- Co3Ni3Pd2 (Pmmm): EAM (force field) bulk modulus 164 GPa
- C6F4Br2 (P2_1/c, #14): optB88-vdW hole mass (harmonic mean over directions) 2.430 m_e
- ordered Sn0.5Ge2Si0.5N4 (Pm, #6): MACE-MPA-0+D3(BJ) (machine-learned potential) volume 13 Å³ per atom
- VFeCoGa (F-43m, #216), +1.6% uniaxial strain along [001]: MS1 magnetic moment 0.2 μB per atom
- Co9ZnGa2 (P4/mmm, #123): PBEsol+DMFT largest lasting moment of a d shell in the paramagnet 0.862 μB, largest instantaneous moment of a d shell 1.581 μB, mass enhancement of the quasiparticles 2.450
- body-centered tetragonal NbO2 (I4_1/a, #88), +3.6% shear strain between [001] and [110]: r2SCAN lowest optical phonon at the zone centre (negative if imaginary) 72.38 cm⁻¹
- CF3I (Cmce, #64), at 1.5 GPa: LDA electron effective mass 5.28 electron masses
- VCrPt14 (Imm2, #44): SevenNet-0 (machine-learned potential) volume 15 Å³ per atom
- Rb2InGaAs2O (Cm, #8): r2SCAN-L (remark: doubtful) hole mass (harmonic mean over directions) 0.402 m_e
- InGa2Al3As6 (P3m1, #156), +1.6% uniaxial strain along [11-20], other dimensions held: DD-r2SCANH calculated smallest direct gap 1.272 eV
- Pb2SeS (P4/mmm), +1.5% biaxial strain in the (001) plane: r2SCAN calculated band gap 0.7 eV; vs expt.: unstrained PbS0.5Se0.5 (alloy, Fm-3m): band gap 0.33 eV (300 K)
- NbPt3 (Pm-3m, #221), -0.75% uniaxial strain along [001]: SOGGA density of states within about 0.2 eV of the Fermi level 1.320 states/eV per atom, mean Fermi velocity 2.581 10⁵ m/s, energy relative to the unstrained cell 0.618 meV/atom, uniaxial stress, positive in tension -1.681 GPa
- Tl3PoF (Pm-3m, #221): PET-MAD-S 1.6 (machine-learned potential) volume 31 Å³ per atom
- Cd2Zn3Te2O3 (P1, #1): PBEsol lowest optical phonon at the zone centre (negative if imaginary) 61.03 cm⁻¹
- Mn3Fe2Pd (P3m1, #156): PET-OMat-S (machine-learned potential) (remark: not the ground state) volume 12 Å³ per atom
- Co7In (Fm-3m, #225), at 7.5 GPa: MN15-L magnetic moment 1.6 μB per atom